Crystal; Symmetry; System; Functional; Remark; Result; experiment
PdZrBa2O6; Fm-3m, cubic; -; DFT-PBEsol; -; "lowest optical phonon at the zone centre (negative if imaginary) 117.2 cm⁻¹; birefringence (extraordinary less ordinary index) 0.000"; -
ordered Hf0.5Zr0.5O2; Cmmm, orthorhombic; at 9 GPa; DFT (LDA); -; volume 11.9 Å³ per atom; -
Au2AgZn4; R-3m; -; r2SCAN+SOC; -; calculated band gap 0.00 eV; -
InAu; P4/nmm, tetragonal; -; DFT-PBEsol; -; density of states within about 0.4 eV of the Fermi level 0.288 states/eV per atom; -
InSr3O; Pm-3m, cubic; +2% biaxial strain in the (001) plane; DFT (r2SCAN); -; "density of states within about 0.2 eV of the Fermi level 0.777 states/eV per atom; Drude plasma energy (mean over directions) 3.044 eV; Drude plasma energy (in the basal plane) 2.850 eV; Drude plasma energy (along c) 3.399 eV; resistivity times mean free path, ρλ (mean over directions) 22.91 10⁻¹⁶ Ω m²; resistivity times mean free path, ρλ (in the basal plane) 28.10 10⁻¹⁶ Ω m²"; -
PtBa2; R-3m, rhombohedral; -; PET-OMAD-S (machine-learned potential); -; lowest optical phonon at the zone centre (negative if imaginary) 55.85 cm⁻¹; -
ordered BeSnP0.5As1.5; C2, monoclinic; +3% biaxial strain in the (001) plane, other dimensions held; DFT (r2SCAN); -; calculated smallest direct gap 1.133 eV; -
ordered NaLi2P0.5Sb0.5; Pmm2, orthorhombic; -; GW (G0W0@r2SCAN); -; calculated smallest direct gap 1.570 eV; -
MnPb; P213; -; DFT (LDA); -; magnetic moment 1.92 μB per atom; -
ordered BeMgSe1.5Te0.5; R3m, rhombohedral; -1% uniaxial strain along [1-100]; DFT-PBEsol; doubtful; "mean electronic relative permittivity 5.949; long-wavelength refractive index (mean over directions) 2.439"; -
ZnRh2Zr; Fm-3m, cubic; -; HSEsol+SOC; -; density of states within about 0.2 eV of the Fermi level 0.126 states/eV per atom; -
Sc3Y2N5; R3m, rhombohedral; -; DFT (r2SCAN); -; volume 15.9 Å³ per atom; -
ordered YSc0.5Ga0.5N2; Pmmm, orthorhombic; on the lattice of Y2ScInN4; vdW-DF3-opt2; -; lowest optical phonon at the zone centre (negative if imaginary) -216.9 cm⁻¹; -
PtRhMoW; Pmmm, orthorhombic; -; DFT (r2SCAN); without LO-TO splitting; highest zone-center phonon 213 cm⁻¹; -
NiCN2; R-3m; -4.5% biaxial strain in the (0001) plane; hybrid DFT (HSE06); -; "highest zone-centre vibration of the computed cell 2288 cm⁻¹; largest spin moment on one atom 1.626 μB; energy relative to the unstrained cell 28.01 meV/atom; mean in-plane stress, positive in tension -10.60 GPa"; -
Ti2NbCuAl4; Pmmm; -; SevenNet-0 (machine-learned potential); -; lowest optical phonon at the zone centre (negative if imaginary) 81.37 cm⁻¹; -
InCuBe2S4; I-42m, tetragonal; -; r2SCAN+D4; -; hole mass (harmonic mean over directions) 0.596 m_e; -
CuTi3; I4/mmm, tetragonal; -; TPSS; -; formation energy 0.03 eV per atom; -
plumbic oxide; I4_1/amd, tetragonal; -3% biaxial strain in the (100) plane; WC; doubtful: the gap is so narrow that the bands may be crossed or inverted; calculated smallest direct gap 0.494 eV; -
SrGe2Cl6; C2/m, monoclinic; -; rVV10; -; volume 26.9 Å³ per atom; -
Al3Ca; Fm-3m, cubic; -; DFT-PBEsol; -; "elastic constant C11 47.45 GPa; elastic constant C12 52.63 GPa; elastic constant C44 21.68 GPa"; -
Al2Hg; Fm-3m, cubic; -; LAK; -; "density of states within about 0.2 eV of the Fermi level 0.221 states/eV per atom; mean Fermi velocity 11.01 10⁵ m/s"; -
rhombohedral Al4C3; R-3m; -; DFT (LDA); -; volume 11.2 Å³ per atom; volume = 11.42 Å³/atom (diffraction)
ZrLiNaSe3; C2/m, monoclinic; -; DD-r2SCANH; -; calculated band gap 2.23 eV; -
Cd4S2SeTe; P3m1; -; M11; -; calculated band gap 5.25 eV; -
hafnium monosulfide; I4_1md, tetragonal; -2% biaxial strain in the (001) plane; MACE-MPA-0+D3(BJ) (machine-learned potential); -; lowest optical phonon at the zone centre (negative if imaginary) 100.5 cm⁻¹; -
Ga3YO6; R3, rhombohedral; -; DFT (r2SCAN); -; volume 10.7 Å³ per atom; -
Cs3Na3As2; R-3m; -; OFR2; -; electron effective mass 0.17 electron masses; -
AlTaTiC; P6_3mc, hexagonal; -; r2SCAN+SOC; -; volume 14.0 Å³ per atom; -
Ag2LiSO4F; P-42m, tetragonal; -; BLYP; doubtful: the cell and its end members may not have kept one structure; energy of mixing from Ag3SO4F and Li3SO4F in the P-43m structure 26.46 meV/atom; -
In2CdS2Se2; C2, monoclinic; -; PET-OMAD-S (machine-learned potential); -; volume 26.7 Å³ per atom; -
B2 RhAl; Pm-3m; -1% uniaxial strain along [110]; PET-OMat-S (machine-learned potential); -; "energy relative to the unstrained cell 1.052 meV/atom; uniaxial stress, positive in tension -2.465 GPa"; -